MACE-MPA-0 (machine-learned potential) predicts that AgTe3 in Im-3m has a V/N of 29.0 Å3/atom. As measured, AgTe3 (R3m) has a volume of 28.44 Å³/atom (diffraction). DFT (PBEsol) gives MgZn2O3 in R3 a directional harmonic mean hole mass ⟨1/mh*⟩⁻¹ of 0.679 mₑ. DFT-LDA predicts that K2AgFeF6 in Fm-3m has a total magnetic moment per atom of 0.49 Bohr magnetons per atom. PET-MAD-S 1.6 (machine-learned potential) predicts that TaSiC2 in P6_3mc has a heat of formation of -0.05 eV per atom. DFT-LDA gives CaFCl in F-43m (remark: doubtful) a low-frequency dielectric constant of 14.0. DFT (PBEsol) gives Na2TaNbO6 in P4/mmm (uniaxial [100] strain of -4.5%, laterally clamped) (remark: doubtful) a CBM effective mass of 0.38 mₑ. optB86b-vdW predicts that wurtzite SiGe in P63mc has a calculated bandgap of 0.39 eV. Measurements on Si0.5Ge0.5 (alloy, amorphous) find an optical gap of 1.43 eV (film, hydrogenated a-Si,Ge:H, about 50 at.% Ge, magnetron sputtered, Tauc plot). DFT (PBEsol) predicts that lithium thiogallate in P-3m1 (-3% equibiaxial strain in (0001)) has a frequency of the lowest Γ-point optical mode (negative values denote imaginary frequencies) of 166.2 1/cm, a mean electronic dielectric constant ε∞ of 7.482 and a long-wavelength refractive index n∞ averaged over polarisation directions of 2.735. PET-OMat-S+D3(BJ) (machine-learned potential) predicts that Pb3HgS3Se in Pm has a frequency of the lowest Γ-point optical mode (negative values denote imaginary frequencies) of -25.42 1/cm. PET-OMat-S (machine-learned potential) predicts that wurtzite boron arsenide (remark: without LO-TO splitting) has a highest phonon wavenumber at q = 0 (without LO–TO splitting) of 691 1/cm. Experimentally, BAs (zinc blende, F-43m) has a highest zone-centre phonon of 697.7 cm⁻¹ (single crystal, Raman spectroscopy). WC gives NbPSe in Immm a calculated bandgap of 0.00 eV. rev-vdW-DF2 predicts that Mo4SSeTe6 in Pm (uniaxially strained by +1.5% along [010]) has a longest S–X distance (X = first-shell neighbor) of 2.451 angstrom and an average Poisson strain of -0.331 %. DFT (PBEsol) gives BeZn3O4 in P3m1 a CBM effective mass of 0.24 mₑ. r2SCAN meta-GGA gives Ag2CuAl2 in I4/mmm (on the lattice of Co2CuAl2) a DOS near EF (about ±0.2 eV) of 0.192 states/eV per atom. SevenNet-l3i5 (machine-learned potential) predicts that KScPb2O6 in Amm2 has a V/N of 15.9 Å3/atom. DFT (PBE) predicts that Hf4Sn2SiGeO16 in Pmmm (uniaxially strained by -0.5% along [010]) has a unit-cell edge length a of 6.277 angstrom, a cell length b of 6.672 angstrom, a lattice parameter c of 6.735 angstrom, a density of 7.700 g/cm^3, a mean nearest-neighbour (NN) spacing of 1.959 angstrom and a shortest Si nearest-neighbour distance of 1.852 angstrom. DFT (PBEsol) gives alpha-quartz SiO2 in P3121 (+2.4% biaxial strain in the (0001) plane) a V/N of 13.5 Å3/atom. Experiment gives unstrained SiO2 (P3221) a volume of 12.54 Å³/atom (diffraction). HSE06 hybrid DFT gives magnesium titanate in C2/m (+4.5% equibiaxial strain in (001)) a calculated bandgap of 4.58 eV. As measured, unstrained MgTiO3 (R-3) has a band gap of 3.7 eV (298 K). optB88-vdW gives LiBiCl4 in C2/m (remark: doubtful) a directional harmonic mean hole mass ⟨1/mh*⟩⁻¹ of 1.562 mₑ. rev-vdW-DF2 predicts that Pt7PdGeSi7 in Pm (-0.75% uniaxial strain along [001]) has a DOS near EF (about ±0.4 eV) of 0.270 states/eV per atom. GFN1-xTB (tight binding) predicts that Ge8Si7C in Cm (uniaxially strained by -1.6% along [001]) has a V/N of 21.2 Å3/atom. GW (G₀W₀@LDA) predicts that tetragonal potassium niobate has a calculated direct band gap of 3.869 eV. DFT (PBEsol) gives dizirconium silicide in I4/mcm a V/N of 18.9 Å3/atom. In the lab, Zr2Si (I4/mcm) shows a volume of 19.39 Å³/atom (diffraction). DFT (PBEsol) predicts that Na2PO8Cl in P3 (-3% uniaxial strain along [0001]) has a V/N of 26.1 Å3/atom. optB86b-vdW predicts that Ti2TaCo6Al3 in Pmm2 (+1.5% equibiaxial strain in (001)) has a total magnetic moment per atom of 0.04 Bohr magnetons per atom. r2SCAN meta-GGA predicts that Ti3Nb3Al2C4 in P3m1 has a unit-cell edge length a of 3.111 angstrom, a lattice parameter c of 18.73 angstrom, a density of 5.545 g/cm^3 and a mean nearest-neighbour (NN) spacing of 2.261 angstrom. DFT (PBE) gives TiNbGe4 in Amm2 (on the lattice of TiNbSi4) a DOS near EF (about ±0.2 eV) of 0.497 states/eV per atom. GFN1-xTB (tight binding) predicts that Ga2AlAs3 in Imm2 (+4.5% equibiaxial strain in (001)) has a V/N of 24.1 Å3/atom. rev-vdW-DF2 gives ordered W0.25Mo0.75Te2 in P-6m2 (uniaxially strained by +3% along [0001]) a V/N of 26.0 Å3/atom. DFT-LDA gives CoCuO4 in Amm2 (remark: doubtful: it includes the strain energy of another functional's geometry) a heat of formation of -0.72 eV per atom. DFT (PBEsol) gives Ba2TiOF6 in Cc (uniaxially strained by +1.5% along [010]) (remark: doubtful) a directional harmonic mean hole mass ⟨1/mh*⟩⁻¹ of 1.476 mₑ. DFT (PBE) predicts that NiPtS2 in P-3m1 has a DOS near EF (about ±0.2 eV) of 0.613 states/eV per atom and an average Fermi velocity of 3.322 10⁵ m/s.